Computed values

crystal & symmetry & theory & V/N [Å3/atom] & experiment \\
\hline
HfNF & Fddd & r²SCAN & 12.4 & - \\
TiAsTe & Immm, no. 71 & r²SCAN & 20.3 & volume = 20.00 Å³/atom (153 K, diffraction) \\
LaRh3B2 & C2/m, no. 12 & r²SCAN & 14.5 & LaRh3B2 (P6/mmm): volume = 13.63 Å³/atom (diffraction) \\
CsAs4O6I & P6/mmm, no. 191 & r²SCAN+rVV10 & 19.5 & - \\
Bi2CdO6 & P-31m, no. 162 & r²SCAN+rVV10 & 13.9 & Bi2CdO6 (P321): volume = 13.93 Å³/atom (diffraction) \\
SrAl2O4 & Pnma & r²SCAN & 10.2 & SrAl2O4 (P21): volume = 13.71 Å³/atom (diffraction) \\
CsIrSn4 & I4/mcm, no. 140 & GGA-PBE & 32.9 & - \\
CsCdPO4 & P63 & r²SCAN & 18.2 & CsCdPO4 (P21): volume = 17.27 Å³/atom (100 K, diffraction) \\